1. Ge2Bi2Se5, free-standing 2D crystal, strained +1% along both in-plane axes: HSE06 (remark: doubtful: the cell may not be fully relaxed) calculated band gap 1.00 eV
2. MnNiZn6 (No. 139), under an applied pressure of 6 GPa: PBEsol+DMFT calculated band gap 0.00 eV
3. BaMn2Ge2 (No. 139), biaxially strained by +2% in the (001) plane: WC calculated band gap 0.00 eV
4. cubic perovskite SrFeO3 (Pm-3m), +2% biaxial strain in the (111) plane: r²SCAN calculated band gap 0.00 eV [expt.: SrFeO3 (Pm-3m): band gap 0.0 eV (film, ellipsometry)]
5. C2H6Zn (No. 14), under an applied pressure of 4 GPa: HSE12s calculated band gap 5.22 eV
6. In6AlPSb6 (No. 44), lattice fixed to that of Ga6AlPSb6: HISS calculated band gap 0.73 eV
7. Nb3VSe8 (No. 187): HSE06+D3(BJ) calculated band gap 0.00 eV
8. NbAlN (P4/nmm): PBEsol+DMFT calculated band gap 0.00 eV
9. epsilon-Ti2N (P42/mnm), +1.2% biaxial strain in the (110) plane: r²SCAN calculated band gap 0.00 eV
10. Sc5PAs4 (No. 71): HSE06 calculated band gap 0.00 eV
11. CeAu2Sn2 (I4/mmm): HISS calculated band gap 0.00 eV
12. silicon monosulfide (SiS) (No. 36), +1.5% [100] uniaxial strain: HSE06+D3(BJ) (remark: doubtful: the cells may differ in a second way, such as a distortion that only some of them made, so their differences needn't come from the stated change) calculated band gap 0.63 eV
13. HfZr2Pt4Ge4 (No. 71), under an applied pressure of 8 GPa: rev-vdW-DF2 calculated band gap 0.00 eV
14. NbV5 (No. 65), biaxially strained by -0.5% in the (001) plane: HSE06 calculated band gap 0.00 eV
15. Fe5PdNi6 (No. 65), -4.5% [100] uniaxial strain: PBEsol+DMFT calculated band gap 0.00 eV
16. gallium arsenide (GaAs) (No. 10): HSE06 calculated band gap 0.00 eV [expt.: GaAs (zincblende, F-43m): band gap 1.43 eV]
17. C9H9ClO3 (No. 4), under an applied pressure of 0.5 GPa: MS0 calculated band gap 3.42 eV
18. RbKNaP (No. 186): HSE06 calculated band gap 0.91 eV
19. GeTiO3 (Amm2): GW (G₀W₀@PBE) calculated band gap 3.47 eV
20. GaAlPAs (No. 25), biaxially strained by -3% in the (001) plane: GW (G₀W₀@r2SCAN) calculated band gap 1.67 eV
21. FeMg6Ge2 (No. 189), biaxially strained by -4.5% in the (11-20) plane: r²SCAN calculated band gap 0.00 eV
22. Sr4BaS5 (No. 139): TASK calculated band gap 3.82 eV
23. NbWMoSe6 (No. 8), under an applied pressure of 3 GPa: HSE06+D3(BJ) calculated band gap 0.00 eV
24. Y2InGaAl3As7 (Cm): GW (G₀W₀@r2SCAN) calculated band gap 1.78 eV